Computed values

We ran revTPSS on the (110) surface plane of zinc-blende indium(III) nitride (14.1 Å film) and found that its electron affinity is 4.8 eV. In the lab, InN (P63mc) shows an electron affinity of 5.7 eV.

When the neutral point defect Va$_{\mathrm{N}}$ (next to 3 Si and 1 Zn) in zinc silicon nitride [R3m, rhombohedral] (under -1.2% of biaxial strain in the (0001) plane (on the ordered crystal's own axes), 28-atom cell, from the pure elements) is calculated with GGA-PBEsol, the formation energy is 5.0 eV.

We ran r²SCAN on Hg substituting for In (next to 3 Ag, 4 Au and 5 Pd) in Pd4Au3Ag2In3 [Imm2] (11.1% Hg) and found that its density of states within about 0.4 eV of the Fermi level is 0.317 states/eV per atom.

We ran r²SCAN on cooperite (platinum monosulfide) and found that its volume is 19 Å³/atom. As measured, it has a volume of 18.36 Å³/atom (diffraction).

We ran GGA-PBEsol on the (10$\bar{1}$1) surface plane of α-molybdenum diboride (4.1 Å film) and found that its density of states within about 0.2 eV of the Fermi level is 0.614 states/eV per atom.

When the (110) surface of CsKSiF6 [F-43m] (6.1 Å film) is calculated with LDA, the electron affinity is 0.8 eV.

When the neutral point defect Se$_{\mathrm{S}}$ in a sheet of B$_6$C$_3$SeS$_2$ (36-atom cell) is calculated with PW91 (remark: doubtful), the electron affinity is 3.6 eV.

We ran LDA on the (111) surface plane of fluorite-type cobalt disilicide [Fm$\bar{3}$m, cubic] (18.6 Å film) (remark: doubtful: it includes the strain energy of another functional's geometry) and found that its surface energy is 1.8 J/m2.